Simulation summary

Q: What does DFT (r2SCAN) give for monoclinic AlGa2InSb4 (C2/m)?
A: The lowest zone-centre optic mode frequency (negative when imaginary) is 38.25 cm⁻¹.

Task: estimate the MACE-MPA-0 (machine-learned potential) result for Cd2GeS4 (I-42m).
Answer: lowest zone-centre optic mode frequency (negative when imaginary) 51.38 cm⁻¹

Q: What does DFT (r2SCAN) give for B4 MgSe (-1.5% biaxial strain in the (10-10) plane)?
A: The lowest zone-centre optic mode frequency (negative when imaginary) is 58.57 cm⁻¹.

Q: What does rVV10 give for ε-MoO3 (+1.5% uniaxial strain along [001])?
A: The lowest zone-centre optic mode frequency (negative when imaginary) is 89.18 cm⁻¹.

Task: estimate the GFN1-xTB (tight binding) result for trigonal W4S5Se3 (P3m1) (at 1 GPa).
Answer: lowest zone-centre optic mode frequency (negative when imaginary) 17.68 cm⁻¹

Task: estimate the DFT (r2SCAN) result for tetragonal Li2KF3 (I4/mmm) (on the lattice of RbLi2F3).
Answer: lowest zone-centre optic mode frequency (negative when imaginary) 86.92 cm⁻¹, ⟨ε_∞⟩ 1.952, direction-averaged n(0) 1.397 and Δn (n_e − n_o) 0.000

Q: What does PET-OMat-S (machine-learned potential) give for cubic Re4ZrHf (F-43m)?
A: The lowest zone-centre optic mode frequency (negative when imaginary) is 99.19 cm⁻¹.

Task: estimate the PET-MAD-S 1.6 (machine-learned potential) result for In2Ga4AlP7 (Imm2).
Answer: lowest zone-centre optic mode frequency (negative when imaginary) 51.89 cm⁻¹

Q: What does DFT (PBEsol) give for orthorhombic AuPtRhTi (Pmmm)?
A: The lowest zone-centre optic mode frequency (negative when imaginary) is 97.42 cm⁻¹.

Task: estimate the DFT (r2SCAN) result for monoclinic BiCoMgK3O6 (C2).
Answer: lowest zone-centre optic mode frequency (negative when imaginary) 114.0 cm⁻¹

Task: estimate the hybrid DFT (HSE06) result for monoclinic Sc6SbAs2Se3 (C2/m).
Answer: lowest zone-centre optic mode frequency (negative when imaginary) 76.27 cm⁻¹

Q: What does hybrid DFT (HSE06) give for c-Zr3N4 (I-43d) (-0.5% biaxial strain in the (110) plane)?
A: The lowest zone-centre optic mode frequency (negative when imaginary) is 133.9 cm⁻¹.

Task: estimate the DFT (r2SCAN) result for tetragonal ZnBeGe2N4 (I-4) (at 3 GPa).
Answer: lowest zone-centre optic mode frequency (negative when imaginary) 204.8 cm⁻¹, ⟨ε_∞⟩ 5.252, direction-averaged n(0) 2.292 and Δn (n_e − n_o) 0.029

Q: What does DFT (r2SCAN) give for tetragonal SnCaS2 (P4/mmm)?
A: The lowest zone-centre optic mode frequency (negative when imaginary) is -73.10 cm⁻¹.

Task: estimate the DFT (LDA) result for rutile GeO2 (-1% uniaxial strain along [110]).
Answer: lowest zone-centre optic mode frequency (negative when imaginary) 147.7 cm⁻¹, ⟨ε_∞⟩ 4.300 and direction-averaged n(0) 2.074
As measured, unstrained GeO2 (P42/mnm) has an electronic permittivity of 4.1 (in the basal plane). As measured, unstrained GeO2 (tetragonal, rutile, P42/mnm) has a refractive index of 2.05.

Task: estimate the DFT (PBEsol) result for tetragonal NiCu5Pt2 (I4/mmm) (-2% biaxial strain in the (100) plane).
Answer: lowest zone-centre optic mode frequency (negative when imaginary) 62.98 cm⁻¹